rock-salt AgCl / PET-OMat-S (machine-learned potential) / average volume per atom: 22.0 Å³/atom [experimental value: volume 21.33 Å³/atom (diffraction)]
HfSSe (P2/m), [001] axis strained uniaxially by +0.5% / PBE+D3(BJ) / strain energy: 0.200 meV/atom / applied uniaxial stress (σ > 0 for tension): 0.618 GPa
KNaVF6 (F-43m), -2% isotropic strain within the (001) plane / PBEsol / volumetric mass density: 2.795 g cm⁻³ / avg. NN distance rNN: 1.997 angstrom / shortest Na–neighbor distance in the first coordination shell: 2.188 angstrom / maximum first-shell Na–neighbour separation r_max: 2.293 angstrom / lattice strain Δd/d0 of the (001) planes: 0.962 %
LuNbO4 (Cmmm) / PBE / formation energy from the elements: -3.04 eV atom⁻¹
MnP-type FeP (Pnma) / PBE (remark: doubtful) / density of electronic states g(E) within roughly 0.2 eV on either side of the Fermi level: 0.233 states/eV per atom
antifluorite Na2S, -1.6% isotropic strain within the (001) plane / LDA / calculated minimum direct energy gap: 2.270 eV
CoNi2Cu (R3m) / PBEsol / formation energy from the elements: 0.04 eV atom⁻¹
face-centered cubic Ti / revPBE / density of electronic states g(E) within roughly 0.2 eV on either side of the Fermi level: 1.764 states/eV per atom / average vF: 3.268 10⁵ m/s / G_Hill: 37.19 GPa / modulus of elasticity (Hill average): 99.59 GPa / elastic stiffness constant C11: 128.2 GPa / elastic stiffness constant C12: 90.38 GPa [experimental value: Ti (P63/mmc): shear modulus 43 GPa (approximate), Young's modulus 120 GPa (typical value)]
MnCoF4 (Cmm2) / PBE / largest atomic spin magnetic moment: 4.544 μ_B
PbZrO2Se (P4/mmm), at 5 GPa / LDA / CBM effective mass: 0.10 m0
3R-MoS2, pressurized to 2 GPa / PBE+D3(BJ) / calculated minimum direct energy gap: 1.833 eV
TiCu (P63/mmc) / PBE / average volume per atom: 16.5 Å³/atom [experimental value: TiCu (P4/mmm): volume 14.08 Å³/atom (diffraction)]
RbTiSSe (Pmm2), in the KTiSSe lattice / LDA / calculated bandgap energy: 0.00 eV
InGa2B3N6 (P3m1), at 3 GPa / PBE / mh* (harmonic average over directions): 0.994 m0
GeBi2S2Te2 (R3m) / PET-OMat-S (machine-learned potential) (remark: doubtful: it includes the strain energy of another functional's geometry) / formation energy from the elements: 0.05 eV atom⁻¹
TiN, -4.5% isotropic strain within the (001) plane / MEAM (force field) / average volume per atom: 8.8 Å³/atom [experimental value: unstrained TiN (Fm-3m): volume 9.49 Å³/atom (diffraction)]
Ca5Ni2Ag (I4/mcm) / PBE / magnetization M: 0.00 μB per atom
CrMoN2 (R-3m) / SevenNet-l3i5 (machine-learned potential) (remark: not the ground state; doubtful: it relaxed to a cell whose proportions differ from the given one's by over 8%) / formation energy from the elements: -0.28 eV atom⁻¹
CoNiCu2 (Pmm2) / PBE / formation energy from the elements: 0.11 eV atom⁻¹
Pb6S5Se (P-3m1) / LDA / calculated bandgap energy: 0.30 eV
BiInS3, free-standing 2D crystal / MACE-MPA-0 (machine-learned potential) / lowest zone-center optical phonon frequency (negative if imaginary): 28.78 cm^-1
SrFe2P4O14 (P-1), spin-polarized, FM / PBE / average volume per atom: 12.9 Å³/atom [experimental value: SrFe2P4O14 (P-1): volume 12.15 Å³/atom (298 K, diffraction)]
CdTe / PW91 / G_Hill: 13.18 GPa / modulus of elasticity (Hill average): 35.76 GPa / elastic stiffness constant C44: 18.54 GPa / transverse elastic wave velocity in the polycrystal: 1.549 km/s / ΘD (elastic): 156.8 K [experimental value: shear modulus 14.2 GPa, Young's modulus 35.9 GPa (ceramic, 298 K, hot pressed), C44 20.4 GPa (cubic), transverse speed of sound 1.7 km/s (zincblende, 300 K), Debye temperature 162.7 K (single crystal, from elastic constants)]
Ga3AlP2As2 (Amm2), -1.2% uniaxial strain along [010] / GFN1-xTB (tight binding) / average volume per atom: 22.6 Å³/atom